{"formula": "Rb2VCl3F", "sg": "Immm", "case": "(100) surface, 6.3 Å film", "xc": "AM05", "remark": "not the ground state", "largest spin moment on one atom [μB]": 2.790}
{"formula": "(11-20) La2 Ni1 O6 Ti1 surface", "sg": "R-3", "case": "8.3 Å slab", "xc": "HISS", "remark": "not the ground state", "largest spin moment on one atom [μB]": 1.755}
{"formula": "Ca1 Cr1 O7 P2", "sg": "P-1", "xc": "MVS", "remark": "not the ground state", "largest spin moment on one atom [μB]": 3.749}
{"formula": "Ti7FeCo5", "sg": "Cm", "xc": "GGA-PBEsol", "remark": "doubtful", "largest spin moment on one atom [μB]": 0.270}
{"formula": "Bi2 Mn1 O6 Pd1", "sg": "R3", "case": "Cr_Mn, 1/4 substitution", "xc": "HSE06", "remark": "not the ground state", "largest spin moment on one atom [μB]": 3.459}
{"formula": "Han purple (BaCuSi2O6)", "sg": "I4/mmm", "xc": "GGA-PBEsol", "largest spin moment on one atom [μB]": 0.607}
{"formula": "Mg1 Mn1 O6 Te1", "sg": "P312", "xc": "EV93", "remark": "not the ground state", "largest spin moment on one atom [μB]": 2.742}
{"formula": "B1 La1 Mn2 Si2", "sg": "P4/mmm", "case": "Sn_Si, 1/8 substitution", "xc": "r²SCAN", "largest spin moment on one atom [μB]": 1.140}
{"formula": "Mn2 Ni1 O8", "sg": "P-3", "case": "sheet, 3 ML", "xc": "MS-B86bl", "largest spin moment on one atom [μB]": 1.417}
{"formula": "BaCoSO", "sg": "P21/m", "xc": "AM05", "largest spin moment on one atom [μB]": 1.957, "experiment": "BaCoSO (orthorhombic, BaZnSO type, Cmcm): ordered moment 2.75 μB (for Co, neutron powder diffraction)"}
{"formula": "M-gadolinium niobate", "xc": "HSEsol", "largest spin moment on one atom [μB]": 6.939}
{"formula": "cesium hexachlororuthenate (Cs2RuCl6)", "sg": "Fm-3m", "xc": "r²SCAN", "largest spin moment on one atom [μB]": 1.418}
{"formula": "Ag1 F6 Fr2", "sg": "Fm-3m", "case": "Cu_i (q = 0), 36-atom simulation cell", "xc": "r²SCAN", "remark": "doubtful", "largest spin moment on one atom [μB]": 1.199}
{"formula": "Fe1 La2 Li1 O6", "sg": "R-3", "xc": "rev-vdW-DF2+U", "remark": "not the ground state", "largest spin moment on one atom [μB]": 2.973}
{"formula": "I6 Mg2 V1", "sg": "C2/m", "case": "sheet, 2 ML", "xc": "LDA", "largest spin moment on one atom [μB]": 2.542}
{"formula": "ScCo", "sg": "Pm-3m", "case": "(110) surface, 10.9 Å film", "xc": "r²SCAN", "largest spin moment on one atom [μB]": 1.393}
{"formula": "cesium sodium iron chloride (Cs2NaFeCl6)", "sg": "I4/mmm", "xc": "GGA-PBEsol", "largest spin moment on one atom [μB]": 3.900, "experiment": "Cs2NaFeCl6 (Fm-3m): ordered moment 3.4 μB (for Fe, 1.5 K, neutron powder diffraction)"}
{"formula": "MnSbSe2Br", "sg": "Pnma", "xc": "HISS", "remark": "not the ground state", "largest spin moment on one atom [μB]": 4.663}
{"formula": "Ca6 O8 V1", "sg": "I4/mmm", "xc": "HSE06", "largest spin moment on one atom [μB]": 0.975}
{"formula": "Mo1 O10 Ti1 V2", "sg": "P4", "case": "Va_V (q = 0), 28-atom simulation cell", "xc": "GGA-PBEsol", "remark": "doubtful: differences from other cells or methods may come from unequal k-meshes, smearings or other settings", "largest spin moment on one atom [μB]": 0.371}
{"formula": "Ca2RuAgO6", "sg": "R3", "xc": "Hartree-Fock", "remark": "doubtful: it relaxed to a cell whose proportions differ from the given one's by over 8%", "largest spin moment on one atom [μB]": 2.095}
{"formula": "GdO2", "sg": "C2/m", "case": "(010) surface, 3.9 Å film", "xc": "LDA+U+SOC", "largest spin moment on one atom [μB]": 6.813, "largest orbital moment on one atom, in size [μB]": 0.014}
{"formula": "Cr5 Na1 Se8", "sg": "C2/m", "xc": "BLYP", "largest spin moment on one atom [μB]": 2.857}
{"formula": "(11-20) Gd1 K1 S2 surface", "sg": "R-3m", "case": "8.1 Å slab", "xc": "GGA-PBEsol", "largest spin moment on one atom [μB]": 6.923}